{"compound": "MgLiVO4", "space_group": "Cmcm", "system": "at a pressure of 5 GPa", "experiment": "MgLiVO4 (Cmcm) at ambient pressure: volume 10.80 Å³/atom (293 K, diffraction)", "method": "PBEsol+U", "average volume per atom [Å³ per atom]": 10.4}
{"compound": "Ag2SiSe3", "space_group": "P2_1/c", "method": "SevenNet-0 (machine-learned potential)", "average volume per atom [Å³ per atom]": 25.5}
{"compound": "hafnium diantimonide", "space_group": "I4/mmm", "experiment": "HfSb2 (Pnnm): volume 24.00 Å³/atom (diffraction)", "method": "r²SCAN", "average volume per atom [Å³ per atom]": 22.8}
{"compound": "GaPTe3Se", "space_group": "P1", "method": "PBEsol", "average volume per atom [Å³ per atom]": 29.4}
{"compound": "BaSr2Pd6Sn3", "space_group": "C2/m", "method": "PET-MAD-S 1.6 (machine-learned potential)", "average volume per atom [Å³ per atom]": 24.6}
{"compound": "AgRhSe2", "space_group": "R3m", "method": "r²SCAN", "average volume per atom [Å³ per atom]": 20.8}
{"compound": "CaRh2TlSi", "space_group": "I4mm", "system": "at a pressure of 5 GPa", "method": "HSE06", "average volume per atom [Å³ per atom]": 18.5}
{"compound": "B3NP2", "space_group": "Imm2", "system": "+3.6% [001] uniaxial strain", "method": "PBEsol", "average volume per atom [Å³ per atom]": 9.7}
{"compound": "LaPtGa3", "space_group": "I4mm", "method": "r²SCAN", "average volume per atom [Å³ per atom]": 20.1}
{"compound": "BaSeCl", "space_group": "Immm", "method": "SevenNet-0 (machine-learned potential)", "average volume per atom [Å³ per atom]": 34.7}
{"compound": "LiSnAs", "space_group": "P6_3mc", "method": "PET-MAD-S 1.6 (machine-learned potential)", "average volume per atom [Å³ per atom]": 22.6}
{"compound": "In3Al4P4As3", "space_group": "R3m", "method": "HSE12s", "average volume per atom [Å³ per atom]": 23.6}